Simulation summary

Sc6Al2O (scandium aluminum oxide) [Fm-3m, cubic], C replacing O (C_O), sublattice concentration 1/4; r²SCAN; density of states within about 0.4 eV of the Fermi level 0.921 states/eV per atom
Zr4CoIrPt2Cu4Al4 [I-42m, tetragonal]; r²SCAN+rVV10; density of states within about 0.4 eV of the Fermi level 0.504 states/eV per atom; energy of mixing from Zr2IrPtCu2Al2 and Zr2CoPtCu2Al2 in the P-4m2 structure -3.027 meV/atom
Fe3Al [Fm-3m]; MVS; density of states within about 0.4 eV of the Fermi level 0.730 states/eV per atom; spin polarisation near the Fermi level -55.02 %; largest spin moment on one atom 2.732 μB; vs lab value: ordered moment = 2.14 μB (ordered bcc, for Fe, Fe site with eight Fe neighbours)
cobalt distannide (CoSn2) [I4/mcm, tetragonal], Nb replacing Sn (Nb_Sn), sublattice concentration 1/16; GGA-PBEsol; density of states within about 0.4 eV of the Fermi level 0.581 states/eV per atom
Co2AlGe2 (cobalt aluminum germanide) [P-3m1, trigonal], neutral Co vacancy (V_Co), 30-atom simulation cell; BEEF-vdW; density of states within about 0.4 eV of the Fermi level 0.391 states/eV per atom
La2Pt4NiGa3 intermetallic [C222, orthorhombic]; rev-vdW-DF2; density of states within about 0.4 eV of the Fermi level 0.643 states/eV per atom
Nb6NiAu intermetallic [Pm-3, cubic], neutral Au vacancy (V_Au), 32-atom simulation cell; GAM; density of states within about 0.4 eV of the Fermi level 1.212 states/eV per atom
IrRh3Cu3 intermetallic [P6_3/m, hexagonal], neutral Ir vacancy (V_Ir), 28-atom simulation cell; GGA-PBEsol; density of states within about 0.4 eV of the Fermi level 1.078 states/eV per atom
Co2AgCu2 [R3m], Al substituting for Cu (next to 6 Co and 6 Cu), 1 in 14; BEEF-vdW; density of states within about 0.4 eV of the Fermi level 0.848 states/eV per atom; spin polarisation near the Fermi level -63.44 %; largest spin moment on one atom 1.704 μB
Co8Pt intermetallic [I4/mmm, tetragonal], neutral O in an interstitial position (O_i), 27-atom simulation cell; r²SCAN; density of states within about 0.4 eV of the Fermi level 0.815 states/eV per atom; spin polarisation near the Fermi level -67.40 %; net spin moment of the cell 46.54 μB; largest spin moment on one atom 2.022 μB
cubic niobium stannide, Ge replacing Nb (Ge_Nb), sublattice concentration 1/24; HSE; density of states within about 0.4 eV of the Fermi level 0.686 states/eV per atom
trinickel boride (Ni3B) [P1, triclinic], Fe replacing Ni (Fe_Ni) (next to 3 B and 10 Ni), sublattice concentration 1/24; r²SCAN; density of states within about 0.4 eV of the Fermi level 0.779 states/eV per atom; spin polarisation near the Fermi level -11.97 %; net spin moment of the cell 4.422 μB; largest spin moment on one atom 2.908 μB
NbW3Al2N6 (niobium tungsten aluminum nitride) [P1, triclinic], neutral N vacancy (V_N) (site 4 of 4), 36-atom simulation cell; GGA-PBEsol (remark: doubtful: it relaxed to a cell whose proportions differ from the given one's by over 8%); density of states within about 0.4 eV of the Fermi level 0.336 states/eV per atom
Cr3HfTi2N6 (chromium hafnium titanium nitride) [P3m1, trigonal], Mn replacing Cr (Mn_Cr) (site 1 of 3), sublattice concentration 1/12; GGA-PBEsol; density of states within about 0.4 eV of the Fermi level 0.476 states/eV per atom; spin polarisation near the Fermi level 15.51 %; net spin moment of the cell 25.04 μB; largest spin moment on one atom 2.147 μB
ZrNb2Si2C5 [P3m1, trigonal], B replacing C (B_C) (next to 4 Nb), sublattice concentration 1/20; WC; density of states within about 0.4 eV of the Fermi level 0.298 states/eV per atom
BaAu12 intermetallic [C2/m, monoclinic], In replacing Au (In_Au) (site 2 of 3), sublattice concentration 1/24; TM; density of states within about 0.4 eV of the Fermi level 0.278 states/eV per atom
Ta14WMo intermetallic [P4/mmm, tetragonal], neutral W on the Ta site (W_Ta) (site 4 of 5), 32-atom simulation cell; HSE; density of states within about 0.4 eV of the Fermi level 0.970 states/eV per atom
Ca2AuGa intermetallic [Fm-3m, cubic], neutral interstitial Ga (Ga_i), 32-atom simulation cell; r²SCAN; density of states within about 0.4 eV of the Fermi level 0.523 states/eV per atom
L12 Pt3Ag [Pm-3m], Zr substituting for Pt, 1 in 24; r²SCAN; density of states within about 0.4 eV of the Fermi level 0.729 states/eV per atom
Zr2V3Ir intermetallic [R-3m, rhombohedral]; DFT-LDA (remark: doubtful: the average over energy may be far from the value at the Fermi level itself, and can even change the other way); density of states within about 0.4 eV of the Fermi level 0.915 states/eV per atom
Hf2Zr5TiC4N4 [C2/m, monoclinic]; HISS; density of states within about 0.4 eV of the Fermi level 0.234 states/eV per atom
AuSb2F12 [P-1, triclinic], neutral H in an interstitial position (H_i), 30-atom simulation cell; DFT-LDA (remark: doubtful: the average over energy may be far from the value at the Fermi level itself, and can even change the other way); density of states within about 0.4 eV of the Fermi level 0.241 states/eV per atom
Zr4NbC5 [R-3m]; optB88-vdW; density of states within about 0.4 eV of the Fermi level 0.238 states/eV per atom
VSnS2Se2 [P-3m1, trigonal]; rVV10; density of states within about 0.4 eV of the Fermi level 0.422 states/eV per atom; spin polarisation near the Fermi level 71.48 %; largest spin moment on one atom 1.216 μB
Fe3Al2Si [P-3m1]; r²SCAN; density of states within about 0.4 eV of the Fermi level 0.748 states/eV per atom; spin polarisation near the Fermi level -54.62 %; largest spin moment on one atom 0.708 μB
TiCo2NiSi2 [P21/m]; HSE; density of states within about 0.4 eV of the Fermi level 0.364 states/eV per atom
Ca3Cu7Zn2 [C2/m]; HSE; density of states within about 0.4 eV of the Fermi level 0.381 states/eV per atom
CoAu2Cu3Sn6 intermetallic [P3m1, trigonal], neutral Au vacancy (V_Au) (next to 1 Co, 1 Cu and 6 Sn), 36-atom simulation cell; HSE; density of states within about 0.4 eV of the Fermi level 0.345 states/eV per atom
B2 MgTb; HSEsol (remark: doubtful: the cells may be in different spin or electronic states, so their differences needn't come from the stated change); density of states within about 0.4 eV of the Fermi level 1.730 states/eV per atom; spin polarisation near the Fermi level -67.91 %; largest spin moment on one atom 6.564 μB; vs lab value: ordered moment = 7.34 μB (for Tb, 4.2 K, neutron diffraction)
La3NiAl5 intermetallic [P31m, trigonal], Si replacing Al (Si_Al) (9-fold site), sublattice concentration 1/15; GGA-PBEsol; density of states within about 0.4 eV of the Fermi level 0.668 states/eV per atom
Sr2Pt4PdGa3 intermetallic [P-4m2, tetragonal]; r²SCAN; density of states within about 0.4 eV of the Fermi level 0.426 states/eV per atom
PdAgO3 [Cmmm]; r²SCAN-L; density of states within about 0.4 eV of the Fermi level 0.404 states/eV per atom